orthorhombic Ta2O3Br3 (space group Amm2, no. 38); hybrid DFT (HSE06); computed VBM–CBM gap: 1.85 eV
trigonal MoAsTe2 (space group P-3m1, no. 164); hybrid DFT (HSE06); computed VBM–CBM gap: 1.07 eV
rhombohedral K2Cu3S2Br (space group R-3m, no. 166); hybrid DFT (HSE06); computed VBM–CBM gap: 2.58 eV
PbLaBi3Nb2O11Te (space group P21/m); hybrid DFT (HSE06); computed VBM–CBM gap: 0.00 eV
orthorhombic ZnAl2SiN4 (space group Pmc21, no. 26); DD-r2SCANH with spin-orbit coupling; computed VBM–CBM gap: 5.93 eV
tetragonal Ba17O16 (space group I4/m, no. 87); optB86b-vdW; computed VBM–CBM gap: 0.00 eV
tetragonal BaZrN2 (space group P4/nmm, no. 129); B3LYP; computed VBM–CBM gap: 2.60 eV; vs measured: band gap 1.97 eV (polycrystal, optical absorption edge)
cubic Hg2TeI2 (space group P213, no. 198); hybrid DFT (HSE06); computed VBM–CBM gap: 2.46 eV
orthorhombic barium perrhenate (space group Fddd, no. 70); G0W0 with spin-orbit coupling; computed VBM–CBM gap: 6.93 eV
MgGa2Te4 (space group I-4); r2SCAN+rVV10; computed VBM–CBM gap: 1.75 eV
rhombohedral Sc2MoAs2S2 (space group R3m, no. 160); hybrid DFT (HSE06); computed VBM–CBM gap: 0.19 eV
FeTi2TaO8 (space group Cmmm); r2SCAN+U; computed VBM–CBM gap: 2.35 eV